Simulation summary

[SevenNet-0 (machine-learned potential)] Sc2TiAlO6 in Fm-3m: lowest zone-center optical phonon frequency (negative if imaginary) = -322.7 1/cm
[PET-OMat-S (machine-learned potential)] InAlN2 in R3m: volume per atom = 13.2 Å³/atom
[SevenNet-0 (machine-learned potential)] ordered K0.5Na0.5GaO2 in P-1: B_0 = 113 GPa
[HSE06@PBE] HfSi2O6 in C222, +3.6% shear strain between [100] and [001]: calculated smallest direct gap = 6.936 eV
[PBE+U] Tl2MnF4 in P4122: unit cell dimension a = 7.715 Å, length of lattice vector c = 9.737 Å
[PBE+D3] orthorhombic perovskite CdSnO3: direction-averaged hole mass m_h (harmonic mean) = 2.057 m_0
[HSE06@PBE] PtP2SnSe6 in C2, -0.5% uniaxial strain along [001]: calculated smallest direct gap = 1.299 eV
[GW (G₀W₀@PBE)] MgGeN2 in R3m: calculated VBM–CBM gap = 1.34 eV [measured: MgGeN2 (Pna21): band gap = 4.28 eV (film, optical transmittance)]
[revTPSS] Mg3Al2N4 in C2/c, -1.2% uniaxial strain along [100]: direction-averaged hole mass m_h (harmonic mean) = 0.726 m_0
[DFT-r2SCAN] ordered Mg0.75Zn0.25Te in Cmmm: formation energy = -0.77 eV/atom
[DFT-r2SCAN] MnFe2Co in P2/m, +2% biaxial strain in the (001) plane: calculated VBM–CBM gap = 0.00 eV
[DFT-PBEsol] Si2N2O in Cmc21, +1% biaxial strain in the (001) plane: largest O–ligand distance in the first coordination shell = 1.639 Å, out-of-plane strain ε_⊥ for the (001) orientation = -0.309 %
[PET-MAD-S 1.6 (machine-learned potential)] TiSeTe, sheet: formation energy = -0.94 eV/atom
[DFT-r2SCAN] ScCrH2 in Pmmm, +2% uniaxial strain along [001]: DOS near E_F (about ±0.2 eV) = 0.298 states/eV per atom, average v_F = 3.601 10⁵ m/s, spin polarisation of the electronic states near the Fermi level = -3.67 %, maximum atom-resolved spin moment = 2.889 Bohr magnetons
[SCAN] PbSi3 in R3m: DOS near E_F (about ±0.2 eV) = 0.054 states/eV per atom
[rev-vdW-DF2] ordered WTiS3.5Se0.5 in Cm: DOS near E_F (about ±0.4 eV) = 0.513 states/eV per atom